S5TaV in P2/m, #10
functional: GGA-PBEsol
mean atomic volume: 20.1 Å³ per atom

B2 CdEr
functional: r²SCAN
mean atomic volume: 25.6 Å³ per atom

Bi5SbSe4Te5 in Cm, #8, ε_biax = -2.4% in the (001) plane
functional: SevenNet-l3i5+D3(BJ) (machine-learned potential)
mean atomic volume: 30.4 Å³ per atom

B2NP in P3m1
functional: GGA-PBEsol
mean atomic volume: 8.7 Å³ per atom

MoReTe4 in P-6m2, #187, 1 GPa
functional: rVV10
mean atomic volume: 26.1 Å³ per atom

Cl3PY2 in P4/mmm, #123, ε_biax = +1.5% in the (100) plane
functional: GGA-PBEsol
mean atomic volume: 26.8 Å³ per atom

Br4Ge in P-43m, #215
functional: r2SCAN+D3(BJ)
mean atomic volume: 35.7 Å³ per atom
measured: Br4Ge (P21/c): volume 34.68 Å³/atom (93 K, diffraction)

As5Ta3 in Pmmm, #47, 4 GPa
functional: GGA-PBEsol
mean atomic volume: 16.5 Å³ per atom

AlN2Nb in P-3m1, #164, ε_biax = -1.2% in the (0001) plane
functional: MACE-MPA-0 (machine-learned potential)
mean atomic volume: 9.7 Å³ per atom

C2GeTl4 in R3m, #160
functional: LDA
mean atomic volume: 21.8 Å³ per atom

AgCuZr4 in C2/m, #12, ε_biax = +2.25% in the (010) plane
functional: GGA-PBEsol
mean atomic volume: 20.2 Å³ per atom

ordered PbSe0.5Te0.5 in Imma, #74
functional: PET-MAD-S 1.6 (machine-learned potential)
mean atomic volume: 32.5 Å³ per atom

P2Zr in Pnma, #62, under uniaxial strain of +2% in the [010] direction
functional: GGA-PBE
mean atomic volume: 17.0 Å³ per atom
measured: unstrained P2Zr (Pnma): volume 16.69 Å³/atom (diffraction)

hexagonal H3O3Y in P6_3/m, #176
functional: PET-OMat-S (machine-learned potential)
mean atomic volume: 8.8 Å³ per atom
measured: volume 8.59 Å³/atom (diffraction)

Na2S in P6_3/mmc, #194
functional: PBEsol+D3(BJ)
mean atomic volume: 18.4 Å³ per atom
measured: Na2S (Fm-3m): volume 23.39 Å³/atom (diffraction)

full-Heusler Co2FeSi
functional: MACE-MPA-0 (machine-learned potential)
mean atomic volume: 11.1 Å³ per atom

HgZnSeTe in R3m, -2% uniaxial strain along [0001]
functional: MACE-MPA-0 (machine-learned potential)
mean atomic volume: 30.0 Å³ per atom

rock-salt SbY
functional: GGA-PBE
mean atomic volume: 29.9 Å³ per atom
measured: volume 29.28 Å³/atom (diffraction)

S4Se4Sn3Ti in Cm, #8, under uniaxial strain of +3% in the [100] direction
functional: r²SCAN
mean atomic volume: 25.1 Å³ per atom

AsGa2In2P3 in Pmm2, #25
functional: PET-OMAD-S (machine-learned potential)
mean atomic volume: 23.3 Å³ per atom

C8PbSi7 in P3m1, #156
functional: SevenNet-l3i5 (machine-learned potential)
mean atomic volume: 11.4 Å³ per atom

BaO3Ti in C222_1, #20, ε_biax = +1.6% in the (001) plane
functional: rigid-ion Morse (force field)
remark: doubtful
mean atomic volume: 13.6 Å³ per atom
measured: unstrained BaO3Ti (R3m): volume 12.84 Å³/atom (diffraction)

Ge3Ni2PdTaTi2 in Amm2, #38, ε_biax = -1.5% in the (001) plane
functional: SevenNet-l3i5 (machine-learned potential)
mean atomic volume: 14.4 Å³ per atom

CGeSn2 in I2_12_12_1, #24
functional: PET-OMAD-S (machine-learned potential)
mean atomic volume: 20.9 Å³ per atom